Simulation summary

Ag3Rh in P-6m2 by PET-OMat-S (machine-learned potential) => K0 117 GPa
V in Im-3m by MACE-MPA-0 (machine-learned potential) => V/N 13.2 Å³ per atom; vs observed: volume = 13.94 Å³/atom (diffraction)